Calculated properties

formula; space group; system; method; result; lab value
SnGeSi; P3m1; neutral Ge vacancy (next to 4 Si), 24-atom supercell; r2SCAN+D3(BJ); density of states within about 0.4 eV of the Fermi level 0.178 states/eV per atom; -
MgMn6Al3As3; P-6m2; -; PET-OMat-S (machine-learned potential); energy of formation -0.20 eV/atom; -
alpha-cristobalite SiO2; P41212; (001) surface, 6.9 Å film; HSEsol; ionization energy 9.18 eV; SiO2 (amorphous): ionisation energy = 9.4 eV
In5GaSb6; Pm; Sn substituting for In (site 5 of 5), 10% Sn; GGA-PBEsol; "lattice constant a 7.944 Å; lattice constant b 4.583 Å; lattice constant c 11.20 Å; mean distance from the doped site to its 4 nearest neighbours 2.880 Å; change in volume per atom 0.972 %"; -
SnGeS2; Cm; (010) surface, 5.8 Å film; DFT-LDA; "mean distance to the nearest neighbour 2.416 Å; distance between the film's outermost nuclei 3.903 Å; shortest distance between two atoms 2.202 Å"; -
CdCl2; -; 2D sheet; HSE06@PBE; "calculated widest gap near the Fermi level 5.289 eV; calculated gap between filled and empty levels 5.289 eV"; -
ordered Hg0.5Zn0.5Se0.5Te0.5; R3m; neutral Hg-on-Se antisite, 28-atom supercell; WC; "calculated widest gap near the Fermi level 0.909 eV; calculated gap between filled and empty levels 0.000 eV"; -
LiGaS2; P3m1; (11-20) surface plane, thickness t = 11.4 Å; PBE0@PBE; calculated smallest direct gap 3.450 eV; bulk LiGaS2 (orthorhombic Pna21): band gap = 4.15 eV (single crystal, optical absorption)